First-principles data

Within RPBE, TiNbAlC (P-3m1) is found to have a N(E) within ~0.2 eV of E_F of 0.305 states/eV per atom.
Within CHGNet 0.3.0 (machine-learned potential), cubic perovskite SrHfO3 is found to have an average volume per atom of 14 Å³/atom.
A two-dimensional crystal of Ga2Se2Te was studied in LDA, where its mean nearest-neighbour distance equals 2.577 Å, its thickness d from the bottommost to the topmost atom equals 6.320 Å, its lattice parameter along the a axis equals 3.679 Å and its ⟨d_NN⟩ (Ga site, 6-fold coordination) equals 2.654 Å.
Within HSE06@PBE, ordered GaAs0.75P0.25 (Cm, monoclinic) ((001) biaxial strain, ε = -1%) is found to have a calculated smallest valence-to-conduction band gap at the same k-point of 1.504 eV. Experimentally, GaAs0.75P0.25 (alloy, F-43m) has a band gap of 1.72 eV (film, photoluminescence).
Within PBE, Li2TaNbO6 (R-3, rhombohedral) is found to have a calculated smallest valence-to-conduction band gap at the same k-point of 2.948 eV.
Within PET-OMat-S (machine-learned potential), YScInN3 (Cm, monoclinic) is found to have a lowest zone-center optical phonon frequency (negative if imaginary) of 97.30 1/cm.
Within PBEsol, V2O2Se (I4/mmm, tetragonal) is found to have an average volume per atom of 12 Å³/atom.
Within PBE+D3(BJ), AlB2N2P (Cm, monoclinic) (ε_[001] = -1%, uniaxial) is found to have an average volume per atom of 12 Å³/atom.
PdO2 (I41/amd) was studied in PBE, where its lattice parameter along the a axis equals 3.979 Å, its lattice constant c equals 9.770 Å, its ρ equals 5.943 g/cm^3, its mean nearest-neighbour distance equals 1.987 Å, its shortest O–neighbor distance in the first coordination shell equals 1.987 Å and its maximum distance from O to its first-shell neighbors equals 2.041 Å. As measured, PdO2 (rutile, P42/mnm) has a density of 7.44 g/cm³ (powder, pycnometric).
Within PBEsol, zinc-blende GeC (F-43m, cubic) ((110) biaxial strain, ε = -2.25%) is found to have a directional harmonic mean hole mass ⟨1/m_h*⟩⁻¹ of 0.360 m_e, a strain energy per atom of 18.18 meV/atom and a mean in-plane stress σ_∥ (positive = tensile) of -11.11 GPa.
Sc3V3Tl2C2 (P-4m2, tetragonal) ((110) biaxial strain, ε = +1%) was studied in PBEsol, where its N(E) within ~0.2 eV of E_F equals 0.590 states/eV per atom, its spin polarisation in the vicinity of the Fermi level equals -3.55 % and its largest atomic spin magnetic moment equals 0.972 Bohr magnetons.
B2 TiRu (Pm-3m) was studied in PET-OMat-S (machine-learned potential), where its modulus of rigidity (Hill average) equals 108.5 GPa, its Young's modulus E in the Hill approximation equals 276.9 GPa, its C11 equals 400.7 GPa, its C12 equals 109.2 GPa, its C44 equals 88.89 GPa and its Poisson's ratio (Voigt–Reuss–Hill average) equals 0.276.
GaAl3N4 (Cm) was studied in SCAN, where its calculated smallest valence-to-conduction band gap at the same k-point equals 4.095 eV. Experiment gives Al0.75Ga0.25N (alloy, wurtzite, P63mc) a band gap of 5.25 eV (film, 300 K, deep-UV photoluminescence).
TaVMoO8 (P1, triclinic) (P1 atomic arrangement with 100% mixed pairs) was studied in r2SCAN (remark: doubtful: the cell's symmetry or starting geometry may have kept it from a lower structure), where its conduction-band effective mass equals 0.80 m_e.
ScGa2AlO6 (Cm, monoclinic) ((001) biaxial strain, ε = +4.5%) was studied in MACE-MPA-0 (machine-learned potential), where its average volume per atom equals 12 Å³/atom.
Within vdW-DF-C09, ordered Hf0.75Ti0.25S2 (P-4m2, tetragonal) is found to have a conduction-band effective mass of 0.17 m_e.